Computed values

BiSr5S2F9 (P4mm) by r²SCAN+rVV10 -> V/N 18 Å^3/atom
GeO2 (Pbcn) by r2SCAN meta-GGA -> V/N 9 Å^3/atom; vs measured: GeO2 (P42/mnm): volume 9.21 Å³/atom (diffraction)
magnesium iridium phosphide MgIr2P2 (P3221) by GGA-PBEsol -> V/N 17 Å^3/atom
BiY2Ca7LiS4F16 (Cmmm) by r²SCAN+rVV10 -> V/N 15 Å^3/atom
Zn2Pt4Ca2Sr2KP6 (P-3m1) by r2SCAN meta-GGA -> V/N 21 Å^3/atom
TaTiO3N (P21/c) by r²SCANh -> V/N 10 Å^3/atom
BiGaTi5HfH2 (P4/mmm) by GGA-PBEsol -> V/N 14 Å^3/atom
Na3Mg6AlP6O24 (R-3c) by r2SCAN meta-GGA -> V/N 10 Å^3/atom
Y2Zn16In intermetallic (R3m) by r2SCAN meta-GGA -> V/N 16 Å^3/atom
NiAs-type MgS (P63/mmc) by HSE06 hybrid DFT -> V/N 18 Å^3/atom; vs measured: MgS (Fm-3m): volume 17.61 Å³/atom (diffraction)
lead lutetium oxide Pb4Lu2O7 (P-42m) by r2SCAN meta-GGA -> V/N 19 Å^3/atom
TlLaSe2 (R-3m) by r2SCAN meta-GGA -> V/N 32 Å^3/atom
CdZnAs4 (P21/c) by r²SCAN+rVV10 -> V/N 25 Å^3/atom
LaZn2Ga2 (I4/mmm) by r2SCAN meta-GGA -> V/N 19 Å^3/atom
AgInSe2 (R3m) by r²SCAN+rVV10 -> V/N 25 Å^3/atom; vs measured: AgInSe2 (I-42d): volume 27.27 Å³/atom (diffraction)
Mg2TlSbO6 (P-1) by r²SCAN+rVV10 -> V/N 12 Å^3/atom